{"compound": "Co1 Ta1 Te2", "space_group": "No. 14", "experiment": "a = 8.152, b = 6.265, c = 7.795 Å (298 K, powder X-ray diffraction, on the paper's own axes)", "method": "r²SCAN+D3(BJ)", "unit-cell parameter a [Å]": 8.175, "b-axis lattice constant [Å]": 6.269, "cell length c [Å]": 7.720, "ρ_calc [g/cm³]": 9.208, "mean nearest-neighbor separation [Å]": 2.530, "angle between the a and c axes of the conventional cell [°]": 115.5}
{"compound": "PbSnTe2", "space_group": "R3m", "system": "(11-20) surface, 6.6 Å film", "method": "HSE06", "calculated bandgap energy [eV]": 0.97}
{"compound": "Al2 Hf1 Ti2", "space_group": "No. 127", "system": "(100) surface plane, thickness t = 7.4 Å", "method": "PBEsol", "surface energy γ [J m-2]": 2.14}
{"compound": "CaIn2Te3S", "space_group": "C2", "method": "HSE06", "calculated bandgap energy [eV]": 1.89}